Calculated properties

Al$_{3}$F$_{11}$ [P2$_{1}$/c, monoclinic] by PBE0 -> calculated electronic band gap 8.23 eV
Zr$_{3}$MoSi$_{4}$O$_{16}$ [Pmm2, orthorhombic] by HSE06 hybrid DFT -> calculated electronic band gap 2.76 eV
MgAl$_{2}$ON$_{2}$HF [P$\bar{3}$m1, trigonal] by r2SCAN+rVV10 -> calculated electronic band gap 0.00 eV
Tl4TiO4 [I-4], start: r²SCAN by GW (G0W0 from r2SCAN) -> calculated electronic band gap 2.81 eV
MgZn3Te4 [P-43m] by DD-r2SCANH with spin-orbit coupling -> calculated electronic band gap 2.43 eV; vs measured: MgZn3Te4 (alloy, F-43m): band gap 2.4 eV (UV-vis-NIR transmittance)
LiHgAl$_{3}$Si$_{3}$O$_{12}$ [P$\bar{3}$, trigonal] by r2SCAN meta-GGA -> calculated electronic band gap 3.32 eV
Li5TiN3 [Pmm2], no spin by r2SCAN meta-GGA -> calculated electronic band gap 0.97 eV
ScCrV$_{2}$O$_{6}$ [R3, rhombohedral] by HSE06 hybrid DFT -> calculated electronic band gap 2.90 eV
Bi$_{2}$ZnV$_{2}$O$_{9}$ [Cmc2$_{1}$, orthorhombic] by HSE06 hybrid DFT -> calculated electronic band gap 1.92 eV
PbSm2ZrO7 [P4122] by HSE06 hybrid DFT (remark: 4f levels left out) -> calculated electronic band gap 3.36 eV
La$_{3}$MnGaSe$_{7}$ [P6$_{3}$, hexagonal] by HSE06 hybrid DFT -> calculated electronic band gap 2.63 eV
LaCuAl3 [I4mm] by r2SCAN meta-GGA -> calculated electronic band gap 0.00 eV
LaRuGe [P4/nmm] by HSE06 hybrid DFT -> calculated electronic band gap 0.00 eV
orthorhombic perovskite lutetium cobaltite by TASK -> calculated electronic band gap 0.98 eV
TiMoCo2Si2 [Pmn21] by r2SCAN meta-GGA -> calculated electronic band gap 0.00 eV
Zn$_{3}$IO$_{6}$ [R3, rhombohedral] by evGW0 -> calculated electronic band gap 3.20 eV
NaSn$_{2}$I$_{5}$ [Cmcm, orthorhombic] by HSE06 hybrid DFT -> calculated electronic band gap 1.76 eV
SrMg2N2 [P-3m1] by HSE06 hybrid DFT -> calculated electronic band gap 2.95 eV
strontium peroxide [P2/c, monoclinic] by r2SCAN+U+rVV10 -> calculated electronic band gap 3.93 eV
MgSe [Cmcm] by G0W0 with spin-orbit coupling -> calculated electronic band gap 3.49 eV; vs measured: MgSe (zinc blende, F-43m): band gap 4.05 eV (300 K)
LiCa$_{3}$AlAs$_{2}$S$_{2}$ [P2$_{1}$/c, monoclinic] by HSE06 hybrid DFT -> calculated electronic band gap 2.01 eV
CsBiO$_{2}$ [Pbcm, orthorhombic] by HSE06 hybrid DFT -> calculated electronic band gap 3.81 eV
K3LiSi4 [P213] by HSE06 hybrid DFT -> calculated electronic band gap 2.22 eV
Si$_{4}$ON$_{4}$H$_{2}$ [Cmc2$_{1}$, orthorhombic] by HSE06 hybrid DFT -> calculated electronic band gap 6.39 eV
Sc$_{2}$ZrGa [P$\bar{3}$m1, trigonal] by r2SCAN meta-GGA -> calculated electronic band gap 0.00 eV
Lu$_{4}$MgAl$_{6}$O$_{16}$ [C2/m, monoclinic] by r2SCAN meta-GGA -> calculated electronic band gap 4.44 eV
Rb3AuSe2 [R-3c] by HSE06 hybrid DFT -> calculated electronic band gap 2.98 eV
LiHf$_{2}$N$_{3}$ [Immm, orthorhombic] by HSE06 hybrid DFT -> calculated electronic band gap 1.61 eV
MnAl2SnN4 [I-4] by r2SCAN meta-GGA -> calculated electronic band gap 1.12 eV
LaLuSiO$_{5}$ [P2$_{1}$/c, monoclinic] by HSE06 hybrid DFT -> calculated electronic band gap 6.26 eV
GaAl$_{3}$O$_{6}$ [Pc, monoclinic] by r2SCAN meta-GGA -> calculated electronic band gap 5.21 eV; vs measured: GaAl3O6 (alloy, R-3c): band gap 7.88 eV (film, XPS energy-loss onset)
YCuTe$_{2}$ [P3m1, trigonal] by DD-RSH-CAM with spin-orbit coupling -> calculated electronic band gap 0.96 eV; vs measured: YCuTe2 (low-temperature trigonal, P-3m1): band gap 0.6 eV (ceramic)